Computed values

At the SevenNet-l3i5 (machine-learned potential) level, In4Al2AsPSb4 (C2, monoclinic) (P = 2 GPa) shows a lowest optical phonon at the zone centre (negative if imaginary) of 33.31 cm⁻¹.

At the evGW0@r2SCAN level, KNaHgTe2 (I-4m2, tetragonal) shows a calculated band gap of 1.00 eV.

According to revTPSS, Ba2BeN2 (I4/mmm, tetragonal) ([100] axis strained uniaxially by +0.75%) has an energy relative to the unstrained cell of 0.282 meV/atom and a uniaxial stress, positive in tension of 0.625 GPa.

According to PET-OMat-S (machine-learned potential), Zr2AuP (Amm2, orthorhombic) has a formation energy of -0.87 eV per atom.

At the SG4 level, Hf7Ir (I4/mmm, tetragonal) shows a formation energy of -0.13 eV per atom.

According to GGA-PBEsol, ordered Rb0.5K0.5Br (Fm-3m, cubic) has a volume of 32.2 Å³ per atom.

According to LAK, W3V (P4/mmm, tetragonal) has a calculated band gap of 0.00 eV.

At the MACE-MPA-0 (machine-learned potential) level, YZnAsO (R-3m, rhombohedral) shows a volume of 17.9 Å³ per atom.

According to r2SCAN+rVV10, HfPtS3Se (Cm, monoclinic) has a density of 6.975 g/cm³, a mean distance to the nearest neighbour of 2.448 Å, a lattice constant a of 13.42 Å, a lattice constant b of 3.603 Å, a lattice constant c of 5.996 Å and a β of the conventional cell of 115.7 °.

According to SevenNet-0 (machine-learned potential), Zr6Cr3Ir2Pd (Cmmm, orthorhombic) has a lowest optical phonon at the zone centre (negative if imaginary) of 40.29 cm⁻¹.

At the GGA-PBEsol level, LaCuOS (Cmme) shows an elastic Debye temperature of 279.2 K.

According to GGA-PBEsol, CaCo2P2 (I4/mmm, tetragonal) has a density of states within about 0.2 eV of the Fermi level of 0.570 states/eV per atom, a spin polarisation near the Fermi level of 29.14 % and a largest spin moment on one atom of 0.522 μB. In experiments on it, the ordered moment is 0.32 μB (for Co, by neutron diffraction, on a powder).

At the r²SCAN level, Ti5Pd (P4/mmm, tetragonal) shows a resistivity times mean free path, ρλ (along c) of 19.25 10⁻¹⁶ Ω m².

At the GGA-PBEsol level, BaMg2Sb2O8 (R-3) shows a volume of 14.1 Å³ per atom.

At the LDA level, MgZn2O3 (P3m1, trigonal) (under biaxial strain of +2% in the (0001) plane) shows a volume of 11.6 Å³ per atom.

According to optPBE-vdW, CaMg2Pd3 (P4/mmm, tetragonal) (remark: without LO-TO splitting) has a highest zone-center phonon frequency of 274 cm⁻¹.